Calculated properties

Calculations on a sheet of cobalt dichloride (uniaxial strain εxx = -0.75%, x ∥ shortest lattice vector) with HSE03 yield a largest spin moment on one atom of 2.648 μB.
With DFT-r2SCAN, we obtain for K2Mn3PdO6 (space group R-3m) a largest spin moment on one atom of 3.480 μB.
With DFT-r2SCAN, we obtain for orthorhombic copper iron tin sulfide (space group No. 42) a largest spin moment on one atom of 3.239 μB.
With DFT-HSE06, we obtain for rhombohedral Fe3SO6 (space group No. 146) a largest spin moment on one atom of 4.050 μB.
Calculations on monoclinic sodium lithium manganese oxide NaLiMn3O6 (space group No. 5) (+1% [100] uniaxial strain) with DFT-PBEsol yield a largest spin moment on one atom of 3.516 μB, an energy relative to the unstrained cell of 0.309 meV/atom and a uniaxial stress, positive in tension of 1.208 GPa.
With PBE+D3(BJ), we obtain for VSnS4 (space group P3m1) a largest spin moment on one atom of 1.093 μB.
With DFT-PBE, we obtain for rhombohedral zinc nickel oxide Zn2Ni3O5 (space group No. 166) (ferromagnetic order) a largest spin moment on one atom of 1.607 μB.
Calculations on tetragonal barium hafnium manganese oxide Ba2HfMnO6 (space group No. 123) with DFT (LDA) (remark: not the ground state) yield a largest spin moment on one atom of 2.466 μB.
Calculations on Ca7NiIr2O12 (space group R32) with PBE+U yield a largest spin moment on one atom of 1.760 μB.
With PBEsol0, we obtain for orthorhombic CCoTS (space group No. 42) a largest spin moment on one atom of 2.395 μB.
Calculations on MnFe4B2P (space group I4/mcm) with DFT-PBE yield a largest spin moment on one atom of 2.170 μB.
With DFT-PBEsol, we obtain for rutile molybdenum(IV) oxide a largest spin moment on one atom of 1.675 μB.
With DFT-r2SCAN, we obtain for tetragonal calcium titanium ruthenium oxide Ca2TiRuO6 (space group No. 123) (using the Sr2TiRuO6 cell parameters) (remark: doubtful) a largest spin moment on one atom of 1.123 μB.
Calculations on K2MnF6 (space group Fm-3m) with DFT-r2SCAN yield a largest spin moment on one atom of 2.781 μB.
When FeWO4 (P2/c) is measured, the ordered moment is 4.75 μB (for Fe, at 30 K, by neutron diffraction, on a powder). With DFT-PBE, we obtain for wolframite-type iron(II) tungstate (magnetic moments reversed on every other (001) plane) a largest spin moment on one atom of 3.523 μB and an energy relative to the ferromagnetic start of 62.16 meV per Fe atom.
With WC, we obtain for monoclinic cesium iron gallium sulfide Cs2FeGaS4 (space group No. 5) (ε_biax = -3% in the (001) plane) a largest spin moment on one atom of 3.505 μB.
With PBE+U, we obtain for orthorhombic magnesium zinc manganese oxide MgZnMnO4 (space group No. 74) a largest spin moment on one atom of 3.160 μB.
With DFT-PBE, we obtain for monoclinic Mn2PI (space group No. 8) a largest spin moment on one atom of 3.733 μB.
In experiments on MnGeO3 (orthopyroxene (enstatite type), Pbca) at ambient pressure, the ordered moment is 4.04 μB (for Mn, 4.2 K, second Mn sublattice, neutron diffraction). With HSEsol, we obtain for MnGeO3 (space group R3c) (at 10 GPa) (remark: not the ground state) a largest spin moment on one atom of 4.561 μB.
Calculations on orthorhombic magnesium cobalt fluoride Mg3CoF8 (space group No. 65) (ε_biax = -1% in the (100) plane) with DFT-PBEsol yield a largest spin moment on one atom of 2.682 μB, an energy relative to the unstrained cell of 2.289 meV/atom and a mean in-plane stress, positive in tension of -2.729 GPa.
In experiments on unstrained SrMnO3 (cubic perovskite, Pm-3m), the ordered moment is 2.6 μB (for Mn). Calculations on SrMnO3 (space group P63/mmc) (on the lattice of BaMnO3) with DFT-r2SCAN yield a largest spin moment on one atom of 2.834 μB.
Calculations on trirutile cobalt(II) tantalate (ferromagnetic order) with DFT (LDA) yield a largest spin moment on one atom of 2.468 μB.
Calculations on rhombohedral cadmium manganese titanium oxide CdMnTi2O6 (space group No. 146) with LDA+U yield a largest spin moment on one atom of 4.591 μB.
Calculations on cubic sodium thallium iron fluoride NaTl2FeF6 (space group No. 225) with PBE+U yield a largest spin moment on one atom of 4.420 μB.